DFT (r2SCAN) run on C (carbon) (space group Fd-3m, cubic), Si_i, neutral defect with 2 unpaired electrons finished: minimum principal value of the onsite force-constant tensor Φii of the silicon atom = 41.0 eV/Å², on-site force constant of Si along the intermediate principal axis = 50.2 eV/Å², largest eigenvalue of the on-site force-constant matrix of Si = 57.2 eV/Å²
r²SCAN+rVV10 run on HfO2 (polar orthorhombic, Pca2_1) co-doped with Y on 3.12% and Gd on 3.12% of cation sites, with charge-compensating vacancies on 1.56% of the O sublattice, stress-free cell, one SQS of composition Hf30YGdO63, uniform +P to -P reversal, polar ↔ spacer layers (remark: this method missed its lab check; another path to the same state is lower; real films switch at far lower fields) finished: homogeneous-switching coercive field from the path's steepest slope, forward = 16.8 MV/cm, intrinsic coercive field from max. dE/dP along the path, backward switching = 14.4 MV/cm
DFT (r2SCAN) run on O-vacancy defect in a-In-Ga-Zn-O of metal composition In:Ga:Zn = 3:1:2 (atomic), N = 168 atoms, sample 4, EF − E_CBM = 0, with respect to ½O2 (remark: a learned potential made the glass; not checked against measurements; corrected for the glass's own relaxation) finished: site-minimum formation energy, charge +2 = 1.38 eV, site-minimum formation energy, charge 0 = 2.14 eV
harmonic transition-state theory on RPBE//rev-vdW-DF2 run on reaction Ta(N(CH3)2)5* → Ta(CH3NCH2)(N(CH3)2)4* + H* on N-terminated ε-TaN(10-11) finished: log10 kb (s⁻¹ per site, unit coverages) at 300 °C = -3.1, log10 of the reactive sticking coefficient at 300 °C = -19.9
PW6B95-D3(BJ)//ωB97X-D3(BJ) run on the gas-phase abstraction GeH4 + CH3 → GeH3 + CH4 finished: molar reaction enthalpy ΔrH at T = 298 K = -84.4 kJ/mol
ωB97X-D3(BJ) run on gaseous GaH3(SMe2)⁻, doublet, in loosely held pieces, anion of: (dimethyl sulfide)trihydridogallium (remark: the ion is at best metastable) finished: Hirshfeld charge on Ga = -0.25 e, Hirshfeld ρs(Ga) = 0.82
RPBE on rescaled r²SCAN geometries run on Cu (copper) (space group Fm-3m, cubic), Al-P complex formed by replacing two Cu atoms with one Al and one P, supercell of 108 sites, pair distance 4.40 Å, ideal sites 4.37 Å apart, 2 shared host neighbours (remark: the same calculation in r2SCAN missed its lab check on indium's pairs in Cu and Ag; may not be converged with the k-mesh) finished: Eb (positive if bound) = 0.013 eV
one-shot HSE06 on r²SCAN+rVV10 orbitals and geometries run on a free-standing (110) film of 3 cation layers cut from rutile (P42/mnm) SnO2, bare (remark: not checked against measurements; a one-shot gap may be too wide; the k-mesh can miss a band edge) finished: E_vac − E_CBM averaged over both faces = 6.13 eV, theoretical band gap (counting any surface states) = 2.29 eV
DFT-LDA run on monoclinic (P21/c) Hf0.5Zr0.5O2, clamped to the polar phase's (101) plane at -1% biaxial strain, in its own lowest orientation, one quasi-random Hf16Zr16O64 cell (remark: not checked against measurements; the monoclinic phase is strongly distorted) finished: smallest of the three pseudocubic lattice parameters = 4.947 Å, median of the three pseudocubic lattice parameters = 5.135 Å, longest pseudocubic lattice parameter = 5.417 Å
RPBE run on Ta segregant at the N-terminated Mo(110)/WC-type TaN(0001) coincidence interface, 1 solute per 1.05 nm², 15:14 surface unit cell match, twist angle 0.4°, TaN strain 1.4% and -0.7% (remark: not checked against measurements; an idealized interface, with no sites tried inside the TaN) finished: min E_seg vs. substitutional solute in bulk Mo (E_seg < 0: segregation favored) = -0.53 eV
B3LYP-D4/C-PCM with no outer waters run on aqueous [In(C2H7NO)(OH)(H2O)3]²⁺, distorted octahedral, singlet, ligand bound by 1 alcohol OH and 1 amine N, protonated at coordinated alcohol O; ligand, in any protonation state: ethanolamine finished: O–H bond length for the most positively charged H = 0.973 Å, zero-point energy = 493.2 kJ/mol, CN_In = 6
r²SCAN on r²SCAN+rVV10 geometries run on pristine NiSi(010) in the Pnma setting with b as the smallest lattice parameter, surface Ni atom (bonded to 6 Si, and to Zn of the adsorbate; 1.3 Å below the adsorbate-free surface's top heavy atom) beside reacted ZnMe2 (split into CH3Zn (on Ni and Si) and CH3 (on Si)), adsorbate coverage of 0.89 per nm² (remark: the thin slab distorts; the surface is metastable, as it has a lower form; other products may be lower) finished: Bader effective charge of nickel in the ground state = -0.42 e, atoms-in-molecules (AIM) charge on Ni with the core vacancy present and its charge counted = -0.04 e
PW6B95-D3(BJ)//ωB97X-D3(BJ) run on reactant complex for gas-phase abstraction from Al(CH3)3 by atomic hydrogen to give Al(CH2)(CH3)2 and H2, spin multiplicity 2 (remark: not checked against measurements) finished: enthalpy at 298 K with respect to the infinitely separated reactants = -36.3 kJ/mol
PBE0-D3(BJ)//ωB97X-D3(BJ) run on the gas-phase dissociation FeI(CO)3 → Fe(CO)3 + I (remark: not checked against measurements; a ground state's spin is unsure) finished: dissociation energy at 0 K = 2.50 eV
r²SCAN+rVV10//rev-vdW-DF2 run on CHNCH* → HCN* + CH* on Si-terminated CoSi2(111) (remark: not checked against measurements) finished: ΔEr (each adsorbed species calculated separately) = 0.17 eV
DFT (r2SCAN) run on a-InGaZnO (In:Ga:Zn = 5:1:6), Zn atom (bonded to 4 O and 1 H; to 4 O without the defect; 1.91 Å from the defect) at interstitial H (charge -1; as H on metal; nearest metals In at 1.9 Å, Zn at 1.9 Å, Zn at 3.0 Å, In at 3.1 Å and In at 3.3 Å) (remark: such values missed their lab check; a learned potential made the glass; usually not the lowest form at this charge) finished: C_Q (e²qQ/h) of ⁶⁷Zn = -17.2 MHz, ηQ = 0.60
r²SCAN ΔSCF on r²SCAN+rVV10 geometries run on hydroxylated monoclinic ZrO2(-111) surface (4.5 bridging OH/nm²), N atom (in C2H7NOZr; bonded to 2 C and Zr, and to Zr of the surface) of the adsorbed product of the step (O)2Zr(NMe2)2* + H2O → (O)2Zr(NMe2)(OH)* + HNMe2 (earlier: Zr(NMe2)4 binds at O-H and loses NMe2 as HNMe2, then the grafted group loses NMe2 as HNMe2 to another O-H), adsorbate coverage of 0.75 per nm² (remark: not checked against measurements; the product may have lower forms) finished: N 1s binding energy shift with respect to N bound to 2 C and one Zr in gas-phase TDMAZr = -0.67 eV, nitrogen 1s binding-energy shift due to initial-state effects, relative to N bonded to 2 C and Zr in an isolated TDMAZr molecule = 0.34 eV, final-state (screening) part of the N 1s shift (relative to N bonded to 2 C and Zr in gaseous Zr(NMe2)4) = -1.01 eV
hybrid DFT (HSE06) run on Ga vacancy near the interface of Al2O3 on GaN(0001), 6.1 Å deep in GaN from interface 1, the Ga-polar (0001) face of GaN in contact with Al2O3, 4-fold N coordinated (remark: one site in one model; shallow levels aren't counted; the defect moves or rebonds away from this site) finished: stable defect charge at EF − EV = 0, with EV that of GaN = 4 e, q (EF at GaN CBM) = -3 e
harmonic transition-state theory on RPBE//rev-vdW-DF2 run on cyclo[CH(O)CHCHCHCHCH]* + O* → cyclo[CCHCH(O)CHCHCH]* + OH* on Rh(211) (remark: a lower minimum lies just before the saddle) finished: log10 of the site-normalized forward rate constant in s⁻¹ at unit coverages, 200 °C = 0.8, log10 of the site-normalized forward rate constant in s⁻¹ at unit coverages, 300 °C = 2.9, log10 of the site-normalized forward rate constant in s⁻¹ at unit coverages, 400 °C = 4.4
r²SCAN on r²SCAN+rVV10 geometries run on glassy TiSi2O6, reaction Ti-O + H2O → Ti-OH + H-O of one molecule with one Ti-O bond, attack at Ti with 4 O nearest neighbors, breaking a typical 1.79 Å bond to O, which has 1 Si and 1 Ti as neighbors and a bond angle of 165° (remark: barely checked against measurements; a learned potential made the glass; other bonds change too; probably about 0.2 eV too low, to judge by coupled cluster on molecules; the search is unsure in glasses with a metal; the attacked bond doesn't fully break; counted from a lower form of the glass) finished: saddle-point energy (isolated molecule + pristine glass taken as zero) = 0.60 eV
RPBE-D3//r²SCAN+rVV10 run on SiMe3F adsorbed on Si0.5Ge0.5(100)-(2×1), with one H on each dimer atom, non-dissociative adsorption, θ = 0.82 nm⁻² (remark: not checked against measurements; one random arrangement of the alloy) finished: energy of adsorption, negative when adsorption is favorable = -0.33 eV
HISS run on near-interfacial V_O defect (neighbor substitution: 2 Hf → 2 La) in the all-amorphous HfO2/InGa3Zn2O8 heterostructure, within non-crystalline HfO2, 0.2 Å from interface no. 1 (remark: one site in one model; includes a wider rearrangement of the stack; a lower structure may be missing; a hybrid's energy for a metal is a doubtful reference; not checked against measurements) finished: passivation reaction energy (negative if exothermic) exchanging atoms with double hcp La and hcp Hf (Fermi level at mid-gap of amorphous InGa3Zn2O8) = 4.16 eV
r²SCAN with a full core hole run on amorphous In-Ga-Zn oxide (In:Ga:Zn = 2:2:1), O atom (of a hydroxyl; neighbours Ga at 1.91 Å (which has 5 O), Zn at 2.08 Å (5 O); H at 0.971 Å; 0.97 Å from the defect) at interstitial H (charge +1; as a hydroxyl; nearest metals Ga at 2.4 Å, Zn at 2.5 Å, Ga at 2.5 Å, Ga at 2.8 Å and In at 2.9 Å) (remark: such values missed their lab check; a learned potential made the glass; includes a lasting rearrangement of the glass) finished: E_onset(with defect) − E_onset(without defect) for the same atom's O K-edge absorption = 2.59 eV, O K-edge XAS centroid shift vs. the same atom in the defect-free structure = 0.75 eV
DFT (r2SCAN) run on Ti3Rh5 (space group Pbam), axes c < a < b finished: lattice constant a = 5.368 Å, lattice parameter b = 10.408 Å, cell parameter along the c axis = 4.110 Å; vs measured: a = 5.36, b = 10.42, c = 4.08 Å (diffraction, on the paper's own axes)
DFT (PBEsol) run on monoclinic (P21/c) HfO2 with Gd on 12.5% of the cation sites, Ce on 6.25% of the cation sites and compensating vacancies on 3.12% of the O sites, stress-free, one quasi-random Hf26Gd4Ce2O62 cell (remark: not checked against measurements) finished: smallest of the three pseudocubic lattice parameters = 5.194 Å, median of the three pseudocubic lattice parameters = 5.206 Å, longest pseudocubic lattice parameter = 5.356 Å
DD-r²SCAN run on c-silicon, N_Si, lowest-energy configuration for each charge state finished: Ω_rel for q = +1 with EF at the valence-band maximum = -25.8 Å^3, ΔV_rel (q = +1, EF = EC) = -28.5 Å^3, dE_f/dε_∥ ((001) biaxial strain, tension positive, charge state +1, EF = E_VBM) = 201 meV/%, dE_f/dε (uniaxial stress ∥ [110], tensile ε > 0, q = +1, EF = E_VBM) = 94 meV/%
PBEsol on r²SCAN+rVV10 geometries run on Ir(001)/P4mm-BaTiO3(001)/Ir(001) junction in short circuit, 16 cation planes thick, ending in TiO2 below and BaO above, fcc Ir strained to fit the film, abrupt single-domain model (remark: not checked against measurements; carriers spilled into the film in r2SCAN+rVV10, so barriers and fields reflect a pinned band edge, not the interface) finished: Δ[(φn,top + φn,bottom)/2] between polarization states (up − down) = 0.71 eV
ωB97X-D3(BJ) run on the transition state of the gas-phase ligand exchange Ir(CH2CHCHCH2)Cp + AlH3 → IrH(CH2CHCHCH2) + AlH2Cp, singlet path, step 1 of 2 finished: abs(ν_imag) = 336 1/cm, internuclear distance R(Ir–Al) of the additional bond between the two reactant fragments = 2.83 Å, Ir-Al Mayer bond order (extra bond between the reactants) = 0.28, sum of Hirshfeld charges on the atoms of the first reactant = 0.26 e
ωB97X-D3(BJ) run on reactant complex of the gas-phase reaction Hf(CH3O)3Cp + Si(OH)(CH3)(OSiH3)2 → Hf(OSi(CH3)(OSiH3)2)(CH3O)2Cp + CH3OH, singlet; second reactant: a molecular model of a silanol beside a methyl; surface modeled: a low-k organosilicate finished: r(H–O) for the bond made in the reaction = 1.80 Å, Mayer bond order of the new H–O bond made by the reaction = 0.07
LAK on r²SCAN geometries run on amorphous In-Ga-O with In:Ga = 1:5, O atom (bonded to 3 Ga; 3.43 Å from the defect) at an O vacancy (charge +2; the missing O was bonded to 3 Ga; nearest metals Ga at 2.1 Å, Ga at 2.6 Å, Ga at 2.7 Å, Ga at 3.1 Å and Ga at 3.4 Å) (remark: such values missed their lab check; a learned potential made the glass; includes a lasting rearrangement of the glass; the sign means little, as η is near 1) finished: ¹⁷O quadrupole coupling constant (C_Q) = -3.57 MHz
ωB97M-V/SMD//B3LYP-D4 with 12 explicit outer waters run on aqueous half-reaction [WO2(OH)(H2O)3]⁺ + e⁻ ⇌ [WO(OH)3(H2O)2] (remark: the method's mean absolute error on like measurements is 0.19 V) finished: E° vs SHE = -0.44 V
ωB97M-V without VV10//ωB97X-D3(BJ) run on gaseous Cu(acac)(NH3), name: (acetylacetonato)(ammine)copper finished: electric dipole moment = 3.90 D